Calculated properties

compound & space group & theory & V/N [A^3/atom] & experimental value \\
\hline
hcp Tc & P6_3/mmc, No. 194 & AM05 & 13.9 & volume 14.30 Å³/atom (diffraction) \\